Computed values

Crystal & Symmetry & Method & Remark & Result & experimental value \\
\hline
iodargyrite (AgI) & - & AM05 & - & c33 44.8 GPa; c44 6.2 GPa; c66 7.0 GPa & C33 35.4 GPa (β, single crystal, 298 K, constant electric field), C44 3.73 GPa (β, single crystal, 298 K, constant electric field), C66 3.99 GPa (wurtzite, 298 K) \\
PrLuSe3 & #63 & HSEsol & 4f levels left out & calculated energy band gap 0.98 eV & optical gap 1.56 eV (at an unstated temperature, by diffuse reflectance) \\